First-principles data

tetragonal NbLaO₄, (001) surface, t_film = 8.6 Å by DFT-PBEsol -> calculated E_gap 3.92 eV [experiment: NbLaO4 (C2/c): optical gap 4.35 eV (from a fit that allows for excitons, at an unstated temperature, by diffuse reflectance, on a powder)]
Ge3Si (Cm) by DFT-PBEsol (remark: doubtful: the gap is so narrow that the bands may be crossed or inverted) -> calculated E_gap 0.04 eV